Within r2SCAN, elemental iron (space group Im-3m) is found to have a mean density of states in a window of roughly ±0.2 eV centred on E_F of 0.738 states/eV per atom, an average v_F of 4.569 10⁵ m/s, a spin polarization near the Fermi level of -65.29 % and a maximum atom-resolved spin moment of 2.794 μ_B. In experiments on it, the ordered moment is 2.2 μB (bcc, for Fe, 0 K, neutron diffraction).
NbRu2Ti (space group Fm-3m) was studied in PET-OMAD-S (machine-learned potential), where its bulk modulus B equals 225 GPa.
alpha-elemental tin (space group Fd-3m) was studied in PBE (remark: doubtful), where its mean density of states in a window of roughly ±0.2 eV centred on E_F equals 0.046 states/eV per atom.
zinc-blende GaN (space group F-43m) was studied in HSE06, where its computed energy gap equals 2.77 eV. In experiments on it, the band gap is 3.3 eV (cubic).
Within PBEsol, Cr2NaS4 (space group P2/m) is found to have a mean density of states in a window of roughly ±0.2 eV centred on E_F of 0.726 states/eV per atom, a spin polarization near the Fermi level of 97.81 % and a maximum atom-resolved spin moment of 2.405 μ_B.
Within WC, iron distannide (space group I4/mcm) (spins alternating (100) planes) is found to have a mean density of states in a window of roughly ±0.4 eV centred on E_F of 0.485 states/eV per atom and a maximum atom-resolved spin moment of 1.661 μ_B. Experimentally, FeSn2 (I4/mcm) has an ordered moment of 1.7 μB (for Fe, at 5 K).
BFN (space group Fm-3m) was studied in LDA (remark: doubtful: it includes the strain energy of another functional's geometry), where its E − E(P4/mmm) equals -6.57 meV per atom.
Within GFN1-xTB (tight binding), SnSi3 (space group P3m1) (+1.6% biaxial strain in the (0001) plane) is found to have an E_strain of 4.926 meV per atom and an avg. in-plane stress (+ = tension) of 2.093 GPa.
Mo2NbW (space group Pm) (-2% biaxial strain in the (001) plane) was studied in PET-OMAD-S (machine-learned potential), where its volume equals 15.6 Å3/atom.
zincblende cadmium(II) sulfide (space group F-43m) was studied in PET-OMat-S (machine-learned potential) (remark: without LO-TO splitting), where its highest-frequency Γ mode without LO–TO splitting equals 217 cm-1. When CdS (F-43m) is measured, the highest zone-centre phonon is 246 cm⁻¹ (film, 4.1 nm, 100 K, in situ resonant Raman).
Co3Cu3Sn2 (space group Pmm2) was studied in PBEsol, where its a equals 4.244 Å, its lattice parameter b equals 5.335 Å, its lattice constant c equals 4.559 Å, its density ρ equals 9.732 g/cm^3, its mean nearest-neighbour (NN) spacing equals 2.550 Å and its minimum first-shell coordination distance d_min of Co equals 2.532 Å.
Within PBEsol, Ce3In (space group Pm-3m) (+0.75% biaxial strain in the (110) plane) is found to have a density ρ of 8.489 g/cm^3, a mean nearest-neighbour (NN) spacing of 3.308 Å, a minimum first-shell coordination distance d_min of In of 3.308 Å, a longest In–neighbour distance in the first coordination sphere of 3.345 Å and a lattice strain perpendicular to the (110) planes of -0.366 %.